DFT results

compound & space group & system & method & remark & calculated band gap [eV] & measured \\
\hline
W3S8O & Cmmm & at 2 GPa & r2SCAN & - & 0.00 & - \\
Mg$_{3}$GeSe$_{4}$ & I$\bar{4}$2m, no. 121 & - & HISS & - & 1.90 & - \\
Hg$_{8}$S$_{6}$TeSe & Pm, no. 6 & - & vdW-DF3-opt1 & - & 0.00 & - \\
GdGa$_{3}$O$_{6}$ (gadolinium gallium oxide) & R3, no. 146 & - & r2SCANh & - & 4.45 & - \\
H5NCl2 & Imm2 & at 2 GPa & r2SCAN+D4 & - & 6.38 & - \\
YAlSe3 & P3m1 & - & PBE0 & - & 2.52 & - \\
GaAl6BN8 & F-43m & - & HSE06 & - & 4.50 & - \\
Cd8S3SeTe4 & P3m1 & - & HSE06 & - & 0.93 & - \\
CrMo$_{3}$Ru$_{2}$ intermetallic & R$\bar{3}$m, no. 166 & biaxially strained by +2.4% in the (11$\bar{2}$0) plane, cell otherwise fixed & r2SCAN & - & 0.00 & - \\
GaAl2N3 & P-3m1 & at 4 GPa & PBEsol & - & 2.95 & GaAl2N3 (alloy, P63mc): band gap = 4.87 eV (film, optical transmittance and reflectance) \\
Al$_{7}$P$_{2}$N$_{3}$Sb$_{2}$ & R3m, no. 160 & - & HSE06 & - & 0.00 & - \\
Nb2InC & R3m & - & r2SCAN+SOC & - & 0.00 & Nb2InC (P63/mmc): band gap = 0 eV (a metal, no gap) \\
BiCdMgLi$_{2}$Sb & Pmm2, no. 25 & strained +5.4% in shear between [001] and [100] & HSE06 & - & 0.82 & - \\
VTaO$_{5}$ (vanadium tantalum oxide) & C2/c, no. 15 & - & HISS & - & 4.56 & - \\
C15 Cr$_{2}$Nb & - & uniaxially strained by +2.4% along [110] & HSE06 & - & 0.00 & - \\
FeTeSe & Pmn21 & - & evGW@r2SCAN & - & 0.90 & - \\
LiTlRuH$_{6}$ (lithium thallium ruthenium hydride) & P312, no. 149 & - & HSEsol+SOC & - & 1.59 & - \\
ordered Cd$_{0.8}$Hg$_{0.2}$S & I$\bar{4}$m2, no. 119 & - & HISS & - & 2.13 & - \\
Li2In2S3Se & C2 & - & r2SCANh & - & 3.12 & - \\
chalcopyrite InCuS$_{2}$ & - & ε$_{biax}$ = +1.5% in the (001) plane & PBEsol & - & 0.00 & unstrained InCuS2 (chalcopyrite, I-42d): band gap = 1.53 eV (single crystal, 300 K, spectroscopic ellipsometry) \\
KAuCdS2 & P2/c & - & HSE06 & - & 2.98 & - \\
RuRb$_{2}$ClBr$_{5}$ & I4mm, no. 107 & - & HSE06 & doubtful & 1.56 & - \\
ordered GeS$_{1.5}$Te$_{0.5}$ & P3m1, no. 156 & fixed Hf$_{2}$S$_{3}$Te cell & HSE06 & - & 0.00 & - \\
MgIrZn$_{2}$ intermetallic & P4/mmm, no. 123 & - & PBEsol & - & 0.00 & - \\